Calculated properties

compound  space group  case  measured  functional  remark  result
MgWS₄  P2/c, no. 13  -1.5% biaxial strain in the (100) plane  -  rSCAN  doubtful: the gap is so narrow that the bands may be crossed or inverted  theoretical band gap 0.10 eV
MgZnCd2S2Se2  Pm  -  -  DFT (PBEsol)  -  formation energy -0.78 eV per atom
GeAs₂Te₄  R3̄m, no. 166  -1.2% uniaxial strain along [1-100]  -  DFT-LDA  -  volume 26.5 Å³ per atom
Ti₂TaZrN₄  I4/mmm, no. 139  -  -  mBEEF  -  density of states within about 0.2 eV of the Fermi level 0.421 states/eV per atom
Rb4HgP2  R-3m  -  -  r2SCAN meta-GGA  -  lowest optical phonon at the zone centre (negative if imaginary) 38.57 cm⁻¹
Pd₆CuAu₂Zn₃  Cmmm, no. 65  -  -  HSEsol  -  volume 14.3 Å³ per atom
rock-salt calcium telluride  -  +4.5% biaxial strain in the (110) plane  unstrained CaTe (Fm-3m): volume = 31.93 Å³/atom (diffraction)  MACE-MPA-0+D3(BJ) (machine-learned potential)  -  volume 33.2 Å³ per atom
Cd6Te5Se  Cm  +1.5% biaxial strain in the (010) plane  -  r2SCAN meta-GGA  -  volume 34.7 Å³ per atom
Ag₂InGaTe₄  I4̄, no. 82  -  -  rev-vdW-DF2  doubtful: the pseudopotential, basis or grid may have caused an error; without LO-TO splitting  highest zone-center phonon frequency 178 cm⁻¹
Ga6Se5S  P3m1  +0.8% uniaxial strain along [1-100]  -  HSE06+D3(BJ)  -  lowest optical phonon at the zone centre (negative if imaginary) 19.08 cm⁻¹
PdSe2  Pa-3  at 16 GPa  PdSe2 (Pbca) at ambient pressure: volume = 21.20 Å³/atom (diffraction)  r2SCAN meta-GGA  -  volume 17.8 Å³ per atom
BaMgAg₂Al₂  P3̄m1, no. 164  -  -  HSE06 hybrid DFT  -  volume 24.4 Å³ per atom
ScIn₃  I4/mmm, no. 139  on the lattice of YIn3  -  DFT (PBEsol)  -  resistivity at 300 K 20.4 μΩ cm
Ag₂CaSnCl₆  R3, no. 146  -  -  AK13  -  mean electronic relative permittivity 3.198; long-wavelength refractive index (mean over directions) 1.788; birefringence (extraordinary less ordinary index) -0.020
CaAg₂Ga  R3̄m, no. 166  -  -  DFT (PBEsol)  -  volume 20.9 Å³ per atom
yttrium pentaphosphide  P2₁/m, no. 11  +1.6% uniaxial strain along [010], other dimensions held  -  HSE06 hybrid DFT  -  theoretical band gap 0.71 eV
CaCuRuGe₂  I4̄m2, no. 119  -  -  HSE06 hybrid DFT  -  lowest optical phonon at the zone centre (negative if imaginary) 127.8 cm⁻¹
Ba₃P₂O₂Se₆  P3̄m1, no. 164  -  -  r2SCAN meta-GGA  -  theoretical band gap 1.43 eV
MgTiCu₂  Fm3̄m, no. 225  -  -  DFT (PBEsol)  -  volume 14.2 Å³ per atom
Pt₁₀InGa  C2/m, no. 12  -  -  HSE06 hybrid DFT  -  theoretical band gap 0.00 eV
PbB₂SnO₆  R3̄, no. 148  -  -  MACE-MPA-0 (machine-learned potential)  -  lowest optical phonon at the zone centre (negative if imaginary) 78.50 cm⁻¹
Cs₂Mg₂CuAgSe₄  C2/m, no. 12  -  -  HSE06 hybrid DFT  -  theoretical band gap 3.24 eV
Cs₂SrPb₂Se₄  C2/m, no. 12  -1% biaxial strain in the (001) plane  -  optPBE-vdW  -  volume 37.3 Å³ per atom
NbAl  Cm, no. 8  -  -  r2SCAN meta-GGA  -  density of states within about 0.2 eV of the Fermi level 0.543 states/eV per atom; Drude plasma energy (mean over directions) 2.206 eV; resistivity times mean free path, ρλ (mean over directions) 28.45 10⁻¹⁶ Ω m²